(11-2) Bi₅Ga₂O₁₂ surface (#12) / r2SCAN+rVV10 / surface energy: 0.76 J m-2
FePd₈ (#139), V(Fe) (q = 0) defect / DFT (r2SCAN) / vacancy-induced Δμ_tot: -3.31 Bohr magnetons
Ba3MgTa2O9 (P-3m1) / r2SCAN+rVV10 / magnetization M: 0.00 μB/atom
Hf₅NiSb₃ (#193), ion: Ni, by: vacancy, directions: 1 / r2SCAN (on a learned potential's structures, which DFT didn't relax again where its forces were small, with any size correction from that potential's own relaxations) (remark: here with no correction for the supercell's size) / migration energy for vacancy-mediated Ni diffusion along the most favorable pathway: 0.41 eV
beta-FeP₄ (#15) / DFT (r2SCAN) / shear modulus: 126 GPa / Young modulus: 294 GPa
MgSnAsP (I212121) / QSGW with the vertex / Eg (QSGW with vertex corrections): 1.88 eV / minimum vertical gap Eg,dir at the vertex-corrected QSGW level: 1.88 eV
wurtzite BeTe / r2SCAN+rVV10 / magnetization M: 0.00 μB/atom
MnFeGa₂ (#139), elements: metals / DFT (r2SCAN) / minimum swap energy ΔE_swap over pairs of unlike atoms: 0.03 eV
CuGaTeS (Cc), (010) surface / RPBE (remark: relaxed again to a volume 9% larger than its try's) / Ead of C using RPBE: 4.24 eV
Li₈Nb₂O₉ (#2) / hybrid DFT (HSE06) / calculated energy gap: 5.02 eV
ordered Cd₀.₇₅Zn₀.₂₅S (#121) / DD-RSH-CAM with spin-orbit coupling / calculated energy gap: 2.93 eV
DyCuSi (#194) / DFT (r2SCAN) / mean atomic volume: 18.4 Å3/atom [experimental value: volume 18.40 Å³/atom (diffraction)]
Ca47TiSn16O16 (I4/mmm) / DFT (r2SCAN) / enthalpy of formation: -1.78 eV/atom
(111) Ba₂AgTe₄ surface (#115) / DFT (r2SCAN) / work function Φ: 4.60 eV
Na₃BiZn₂O₆ (#12) / DFT (r2SCAN) / mean atomic volume: 11.6 Å3/atom
BiS2 (C2/m), Th on Bi's site / r2SCAN+rVV10, against HSE06's band edges / donor depth below Ec: 0.02 eV / energy separation between the deepest defect level and the nearest band edge: 0.02 eV
(10-11) U₂Al surface (#191) / DFT (r2SCAN) / work function Φ: 3.43 eV
orthorhombic SrSnO₃ (#62) / hybrid DFT (HSE06) / enthalpy of formation: -2.27 eV/atom
T2-MgAl₂C₂ (#164) / r2SCAN+rVV10 / density ρ: 2.99 g cm⁻³ / signed distance to the hull of all other phases (positive above): -40 meV per atom / cohesive energy (E_coh): 5.14 eV/atom
Mn5Ge3 (P63/mcm), (10-12) surface / DFT (r2SCAN) / surface energy: 1.15 J m-2
Y3Pd2 (R-3), (11-20) surface / r2SCAN+rVV10 / surface energy: 1.27 J m-2
KSrTa₂O₆ (#123) / r2SCAN+rVV10 / enthalpy of formation: -3.13 eV/atom
Cr₇(PO₄)₆ (#2) / r2SCAN+rVV10 / mean atomic volume: 10.8 Å3/atom
(10-14) ordered Hf₀.₅Zr₀.₅N surface (#166) / the study of adsorption in HSE06+D4 (starting from r2SCAN's structures) / HSE06-D4 Ead of O: -0.93 eV